Calculated properties

Within SOGGA, V₂ReS₃Se₃ (Cm) is found to have a magnetic moment of 0.08 μB/atom.
Within PBEsol, Rb2RuF6 (P-3m1) is found to have an elastic constant C13 of 14.90 GPa, an elastic constant C33 of 34.49 GPa, an elastic constant C44 of 8.80 GPa, a largest spin moment on one atom of 1.256 μB, a Poisson's ratio (Hill average) of 0.313 and a longitudinal speed of sound in a polycrystal of 2.997 km/s.
Within MS-PBEl, NbRuCoAl (F-43m) is found to have a volume of 14.0 Å³/atom.
Within r2SCAN, Pd4InSn2Sb (Pmm2) is found to have a volume of 19.1 Å³/atom.
Within HSE06+D3, IF5 (Cmc21) (remark: doubtful: two programs disagree under rev-vdW-DF2) is found to have a hole mass (harmonic mean over directions) of 1.934 m_e.
Ag₅Si (Amm2) was studied in PBEsol, where its volume equals 16.3 Å³/atom.
Hg3Zn2S5 (I-4m2) was studied in Stillinger-Weber (force field) (remark: without LO-TO splitting), where its highest zone-center phonon equals 438 cm-1.
Within BLYP, A15-type V₃Ge (uniaxial strain ∥ [110]: +1.5%) is found to have a density of states within about 0.2 eV of the Fermi level of 1.562 states/eV per atom.
Ni3Pb (Pm-3m) (on the lattice of Pd3Pb) was studied in r2SCAN, where its mean distance to the nearest neighbour equals 2.883 Å and its mean distance from the Ni site to its 12 nearest neighbours equals 2.883 Å.
Within HSE06+D3, SiCl₃ (R-3) (biaxial ε∥ = -1.6%, (0001) plane) is found to have a lattice constant a of 6.312 Å, a lattice constant c of 21.32 Å, a density of 1.821 g/cm³, a mean distance to the nearest neighbour of 2.027 Å, a shortest distance from Cl to its first shell of neighbours of 2.027 Å and a longest distance from Cl to its first shell of neighbours of 2.027 Å.
Within PBEsol+DMFT, Fe₃Ni₅ (R-3m) (pressure: 5 GPa) is found to have a calculated band gap of 0.00 eV.
Within r2SCAN, MgZn₆Te₇ (R3m) (biaxial ε∥ = +2.25%, (11-20) plane) is found to have a lattice constant c of 76.58 Å, a density of 5.154 g/cm³, a mean distance to the nearest neighbour of 2.679 Å, a shortest distance from Mg to its first shell of neighbours of 2.753 Å, a longest distance from Mg to its first shell of neighbours of 2.855 Å and a strain normal to the (11-20) plane of -1.440 %.
Be₃HgTe₄ (P-43m) was studied in HLE17, where its hole mass (harmonic mean over directions) equals 0.306 m_e.
Within PBEsol, Ti3PtO (Pm-3m) is found to have a density of 8.907 g/cm³, a mean distance to the nearest neighbour of 2.189 Å, a lattice constant a of 4.044 Å and a mean distance from the Pt site to its 12 nearest neighbours of 2.859 Å.
Within PBEsol, CoNi₆Sb (P4/mmm) is found to have a magnetic moment of 0.51 μB/atom.
Within PBEsol, PdRu₇Ge₄ (P-3m1) is found to have a density of states within about 0.4 eV of the Fermi level of 0.751 states/eV per atom, a spin polarisation near the Fermi level of -14.69 % and a largest spin moment on one atom of 0.857 μB.
BaGa₆ (Cmcm) was studied in PET-OMAD-S (machine-learned potential), where its volume equals 21.4 Å³/atom.
Within r²SCAN+D3(BJ), Sn₅S₆Te₄ (P3m1) (biaxial ε∥ = +0.8%, (0001) plane) is found to have a strain normal to the (0001) plane of -0.803 %.
ZrIr6Al (P4/mmm) was studied in PET-MAD-S 1.6 (machine-learned potential), where its volume equals 14.8 Å³/atom.
Within PBEsol, EuCuTeF (P4/nmm) (remark: doubtful: the cell is unstable against strain in DFT) is found to have an elastic constant C11 of 114.3 GPa, an elastic constant C12 of 35.97 GPa, an elastic constant C13 of 49.09 GPa, an elastic constant C33 of 69.41 GPa and an elastic constant C44 of -155.8 GPa.
VCu₃ (Fm-3m) was studied in r2SCAN, where its density of states within about 0.2 eV of the Fermi level equals 0.537 states/eV per atom, its mean Fermi velocity equals 2.994 10⁵ m/s, its shear modulus (Hill average) equals 59.07 GPa, its Young's modulus (Hill average) equals 159.8 GPa and its Poisson's ratio (Hill average) equals 0.352.
Within CHGNet 0.3.0 (machine-learned potential), Pu₄As₃P (Pm-3m) (biaxial ε∥ = +1%, (001) plane) is found to have a volume of 24.4 Å³/atom.
Within SCAN+rVV10, scandium monotelluride (ScTe) (P6₃/mmc) (biaxial ε∥ = +0.75%, (10-10) plane) is found to have a volume of 25.3 Å³/atom. Measurements on unstrained ScTe (P63/mmc) find a volume of 24.71 Å³/atom (293 K, diffraction).
AlPS₂Se₂ (P1) was studied in PET-OMat-S (machine-learned potential), where its lowest optical phonon at the zone centre (negative if imaginary) equals 59.68 cm⁻¹.